## Hf<sub>2</sub>TaSnS<sub>8</sub> in P3m1, titanium dopant on a hafnium site (TiHf) (site 2 of 2), substituted fraction x = 1/8
r²SCAN+D3(BJ) results
cell length a: 3.559 angstrom
unit-cell edge length c: 23.54 angstrom
average distance from the impurity site to the 6 nearest atoms: 2.450 angstrom
per-atom volume change ΔV/V<sub>0</sub>: -0.971 %

## Ag<sub>2</sub>HgSnSTe<sub>3</sub> in Cm
DFT-PBEsol results
volume: 30.3 Å^3/atom

## HfSnO4 in I41/amd
DFT-HSE06 results
calculated E<sub>gap</sub>: 4.31 eV

## Ag5Pd3Al in Imm2
MACE-MPA-0 (machine-learned potential) results
heat of formation: -0.19 eV atom⁻¹

## half-Heusler TiFeTe, sulfur dopant on a tellurium site (STe), substituted fraction x = 1/16
HISS results
calculated maximum bandgap in the neighbourhood of the Fermi energy: 1.954 eV
calculated occupied-unoccupied gap: 1.954 eV

## Cu<sub>2</sub>GaAlTe<sub>4</sub> in I-42m, neutral vacancy on the tellurium sublattice (VTe), pure-element reservoirs, 32-atom supercell
vdW-DF-cx results
remark: doubtful: it includes the strain energy of another functional's geometry
formation enthalpy: 2.75 eV

## ZrGeO4 in I41/a
DFT-HSE06 results
volume: 10.4 Å^3/atom
lab value: volume = 10.41 Å³/atom (diffraction)

## LaFeAl<sub>2</sub>O<sub>6</sub> in R3
DFT-r2SCAN results
remark: not the ground state
calculated maximum bandgap in the neighbourhood of the Fermi energy: 1.795 eV
calculated occupied-unoccupied gap: 1.795 eV

## BaAu<sub>2</sub>SnSe<sub>4</sub> in I222
DFT-PBEsol results
direction-averaged hole mass m<sub>h</sub> (harmonic mean): 0.396 mₑ

## tetragonal Ba₂TiMoO₆ in I4/mmm, Cl_O defect, 1 in 18
SCAN+rVV10 results
density of states within about 0.4 eV of the Fermi energy: 0.394 states/eV per atom

## AgIn2 in Fm-3m, neutral O interstitial, 24-atom cell, Ag-rich
DFT-r2SCAN results
remark: doubtful
formation enthalpy: -1.08 eV

## Hf<sub>2</sub>ZrS<sub>2</sub>Se<sub>4</sub>, neutral sulfur-on-selenium antisite (SSe) (next to 2 Hf and 1 Zr) in a sheet, calculated in a cell of 27 atoms
TASK results
conduction band minimum below the vacuum level: 4.71 eV

## (11-20)-oriented Ga<sub>2</sub>AlBAs<sub>4</sub> surface in R3m, d<sub>slab</sub> = 5.8 Å
DFT-HSE06 results
VBM depth below vacuum: 5.06 eV

## Ca<sub>4</sub>Ir in Pm-3m
HISS results
density of states within about 0.4 eV of the Fermi energy: 0.487 states/eV per atom

## Ta<sub>2</sub>WTe<sub>3</sub>S<sub>3</sub> in Cm
rev-vdW-DF2 results
volume: 22.6 Å^3/atom

## MgZn5S5Se in Cm, neutral S interstitial, 36-atom cell, from the pure elements
r²SCAN+D3(BJ) results
remark: doubtful: it includes the strain energy of another functional's geometry
formation enthalpy: 1.78 eV

## Cd2Hg4Se3Te3 in Cm, Li substituting for Hg (next to 2 Se and 2 Te), 1 in 12
DFT-HSE06 results
ΔE<sub>sub</sub>: -0.63 eV

## (110)-oriented Ba<sub>2</sub>AuCu surface in Fm-3m, d<sub>slab</sub> = 8.2 Å
DFT-PBEsol results
remark: doubtful
density of states within about 0.2 eV of the Fermi energy: 0.997 states/eV per atom

## (100)-oriented Pd<sub>2</sub>AsTe surface in P2<sub>1</sub>/c, d<sub>slab</sub> = 8.1 Å
DFT-r2SCAN results
workfunction: 4.77 eV

## Au<sub>2</sub>Cu<sub>4</sub>MgZn in C222
DFT-HSE06 results
heat of formation: -0.20 eV atom⁻¹

## Ba<sub>2</sub>MgAsSb, (100)-oriented film, ≈10-Å-thick layer, indices in the ordered crystal's lattice basis
DFT-HSE06 results
VBM depth below vacuum: 3.77 eV

## CsCl-type YbPd, neutral vacancy on the ytterbium sublattice (VYb), calculated in a cell of 32 atoms
TASK results
density of states within about 0.4 eV of the Fermi energy: 0.353 states/eV per atom

## TiNi3Si4 in Pm, neutral Si vacancy (site 2 of 4), 32-atom cell
DFT-HSE06 results
density of states within about 0.4 eV of the Fermi energy: 0.360 states/eV per atom

## Cs<sub>2</sub>PbCrCl<sub>6</sub> in I4/m, tin dopant on a lead site (SnPb), substituted fraction x = 1/4
DFT-r2SCAN results
remark: doubtful: it includes the strain energy of another functional's geometry
ΔE<sub>sub</sub>: 0.67 eV

## Ba<sub>2</sub>OHI in C2/m
DFT-PBEsol results
incompressibility: 28 GPa

## SrCaAg in I4mm, (100) surface, 9.5 Å film
PBEsol+D3(BJ) results
workfunction: 3.08 eV

## SnSiGe<sub>4</sub>C<sub>2</sub> in Pm
PET-OMat-S (machine-learned potential) results
volume: 17.1 Å^3/atom

## Sn<sub>11</sub>Si in C2
r²SCAN+rVV10 results
median optical excitation energy: 1.833 eV

## FePd6Au5 in Cmmm, (010) surface, 6.0 Å film
DFT-HSE06 results
remark: doubtful
density of states within about 0.2 eV of the Fermi energy: 0.275 states/eV per atom

## Hf3WC4 in C2/m
DFT-r2SCAN results
heat of formation: -0.85 eV atom⁻¹

## TaCo2Al5 in I4/mmm, neutral Co vacancy, 40-atom cell, from the pure elements
DFT-r2SCAN results
formation enthalpy: 1.29 eV

## Ti3AlC in R-3m, Bi substituting for Ti, 1 in 21
r²SCAN+SOC results
remark: doubtful: it includes the strain energy of another functional's geometry
ΔE<sub>sub</sub>: 5.53 eV